Calculated properties

In the lab, CuSe (P63/mmc) shows a volume of 19.31 Å³/atom (diffraction). CuSe (space group P4_2/mmc, #131) was studied in DFT (r2SCAN), where its atomic volume equals 20.9 A^3/atom.
InAl4Sb5 (space group R3m) (at 3 GPa) was studied in PET-OMat-S (machine-learned potential), where its atomic volume equals 29.7 A^3/atom.
Within DFT (PBE), Ag2SeBr6 (space group Fm-3m) is found to have an atomic volume of 29.6 A^3/atom.
SnPtTe4 (space group P2/m, #10) (uniaxial strain ε = +1% along [010]) was studied in PBE+D3(BJ), where its atomic volume equals 27.0 A^3/atom.
AlBN2 (space group Cm, #8) (biaxially strained by -0.5% in the (001) plane) was studied in PET-OMat-S (machine-learned potential), where its atomic volume equals 8.8 A^3/atom.
Within DFT (PBE), CdHg2ZnTe4 (space group Pmm2, #25) (uniaxial strain ε = +1.2% along [001]) is found to have an atomic volume of 34.9 A^3/atom.
ScLaAl2O6 (space group P-3m1) was studied in MACE-MPA-0 (machine-learned potential), where its atomic volume equals 12.0 A^3/atom.
In experiments on unstrained LiAsO3 (R-3), the volume is 9.48 Å³/atom (diffraction). ilmenite-type LiAsO3 (biaxially strained by +1.6% in the (0001) plane) was studied in DFT (PBEsol), where its atomic volume equals 9.9 A^3/atom.
Within PET-OMAD-S (machine-learned potential), PdNiIn3 (space group P3m1, #156) is found to have an atomic volume of 18.5 A^3/atom.
B2 IrAl (space group Pm-3m) (at 3 GPa) was studied in PET-OMat-S (machine-learned potential), where its atomic volume equals 13.5 A^3/atom.
Al5Co2MnPtCu (space group Pm) was studied in DFT (PBEsol), where its atomic volume equals 12.4 A^3/atom.
WCrN (space group P4/nmm, #129) (uniaxial strain ε = +1% along [110]) was studied in PET-OMat-S (machine-learned potential), where its atomic volume equals 10.8 A^3/atom.
IrPtGeSi (space group P2_1/m, #11) (uniaxial strain ε = -3% along [010]) was studied in MACE-MPA-0 (machine-learned potential), where its atomic volume equals 15.5 A^3/atom.
Within DFT (PBEsol), CdCrMnO4 (space group C2/c, #15) is found to have an atomic volume of 11.4 A^3/atom.
GeTiO4 (space group P-4m2, #115) was studied in SevenNet-l3i5 (machine-learned potential), where its atomic volume equals 10.4 A^3/atom.
Within DFT (r2SCAN), La2Ag4MgIn (space group P4/mmm, #123) is found to have an atomic volume of 23.5 A^3/atom.
Within PET-MAD-S 1.6 (machine-learned potential), NaBiS2 (space group I41/amd) (+2% biaxial strain in the (001) plane) is found to have an atomic volume of 24.1 A^3/atom.
Within DFT (r2SCAN), SiSn (space group R-3m) is found to have an atomic volume of 27.1 A^3/atom.
In experiments on FeVO4 (Cmcm), the volume is 11.86 Å³/atom (diffraction). FeVO4 (space group Cmmm, #65) was studied in SevenNet-0 (machine-learned potential), where its atomic volume equals 10.5 A^3/atom.
As measured, NiAl (Pm-3m) at ambient pressure has a volume of 11.96 Å³/atom (diffraction). Within MEAM (force field), B2 NiAl (space group Pm-3m, #221) (at 4 GPa) is found to have an atomic volume of 11.6 A^3/atom.
Na3Au2 (space group P4/mmm, #123) (at 2 GPa) was studied in DFT (PBEsol), where its atomic volume equals 21.0 A^3/atom.
CdI2-type CoBr2 (AFM stacking of FM (0001) layers) was studied in rev-vdW-DF2, where its atomic volume equals 23.4 A^3/atom.
As measured, Li2O (Fm-3m) has a volume of 8.22 Å³/atom (diffraction). Within optB88-vdW, Li2O (space group Pn-3m) is found to have an atomic volume of 12.4 A^3/atom.
Within DFT (PBEsol), Ru3Cu4Al3 (space group Pm) (at 10 GPa) is found to have an atomic volume of 12.1 A^3/atom.